DFT results

Task: estimate the PET-OMAD-S (machine-learned potential) result for Sc5RhCu4 [P4/mmm, tetragonal].
Answer: V/N 16 Å³ per atom

Task: estimate the GGA-PBEsol result for Rh4NiPtAl6 [C2/m, monoclinic].
Answer: V/N 13 Å³ per atom

Task: estimate the GGA-PBEsol result for CsMgF3 [Pm-3m, cubic] (started as Pm-3m).
Answer: V/N 15 Å³ per atom

Q: What does GGA-PBEsol give for Li2CrBr4 [C2/m]?
A: The V/N is 23 Å³ per atom.

Q: What does GFN1-xTB (tight binding) give for willemite-II Si3N4 (+0.5% biaxial strain in the (001) plane)?
A: The V/N is 10 Å³ per atom.
As measured, unstrained Si3N4 (P63/m) has a volume of 10.40 Å³/atom (295 K, diffraction).

Task: estimate the HISS result for YPd5Al4 [P4/mmm, tetragonal] (+1.5% uniaxial strain along [100]).
Answer: V/N 15 Å³ per atom

Task: estimate the GGA-PBEsol result for GaPbBi2 [Fm-3m, cubic].
Answer: V/N 28 Å³ per atom

Q: What does r²SCAN+rVV10 give for Re2Se3Te [P3m1, trigonal]?
A: The V/N is 22 Å³ per atom.

Q: What does rev-vdW-DF2 give for C5N4 [R3c]?
A: The V/N is 14 Å³ per atom.

Task: estimate the SevenNet-0 (machine-learned potential) result for Zr2Co6B [Fm-3m, cubic].
Answer: V/N 12 Å³ per atom

Q: What does GGA-PBEsol give for Ba2Zn7Cd [P-4m2, tetragonal]?
A: The V/N is 22 Å³ per atom.

Q: What does Stillinger-Weber (force field) give for Cd3ZnSSe3 [P3m1, trigonal]?
A: The V/N is 26 Å³ per atom.

Task: estimate the BEEF-vdW result for Hf6AlGaN2 [Amm2] (+1.6% uniaxial strain along [001]).
Answer: V/N 17 Å³ per atom

Task: estimate the HSE result for Li2MgSiTe4 [I-4, tetragonal].
Answer: V/N 31 Å³ per atom

Q: What does PET-MAD-S 1.6+D3(BJ) (machine-learned potential) give for As2O3 [P2_1/m, monoclinic]?
A: The V/N is 16 Å³ per atom.
As measured, As2O3 (P21/c) has a volume of 15.30 Å³/atom (diffraction).

Q: What does r²SCAN give for delafossite CuGaO2 [R-3m] (+1.5% uniaxial strain along [11-20])?
A: The V/N is 11 Å³ per atom.
As measured, unstrained CuGaO2 (R-3m) has a volume of 11.32 Å³/atom (diffraction).

Q: What does r²SCAN+D3(BJ) give for C4H4TlI3N2 [P-1, triclinic] (-1.5% uniaxial strain along [010])?
A: The V/N is 21 Å³ per atom.

Q: What does r²SCAN give for In3Ga3P2As4 [P3m1, trigonal]?
A: The V/N is 25 Å³ per atom.

Task: estimate the MACE-MPA-0 (machine-learned potential) result for AgCo3Al4 [P4/mmm].
Answer: V/N 13 Å³ per atom

Q: What does GGA-PBEsol give for Ti2Pt3 [Cmcm, orthorhombic]?
A: The V/N is 15 Å³ per atom.

Q: What does GGA-PBEsol give for Ti2InN MAX phase (+3% biaxial strain in the (0001) plane)?
A: The V/N is 15 Å³ per atom.

Task: estimate the MACE-MPA-0 (machine-learned potential) result for CdMnSn [P4/nmm, tetragonal] (remark: not the ground state).
Answer: V/N 21 Å³ per atom

Q: What does r²SCAN+D3(BJ) give for InGaO3 [Cmc21] (+1% biaxial strain in the (010) plane)?
A: The V/N is 12 Å³ per atom.
As measured, unstrained InGaO3 (P63/mmc) has a volume of 11.42 Å³/atom (diffraction).

Task: estimate the r²SCAN result for TaV2MoO6 [R3, rhombohedral] (+1.6% biaxial strain in the (0001) plane).
Answer: V/N 11 Å³ per atom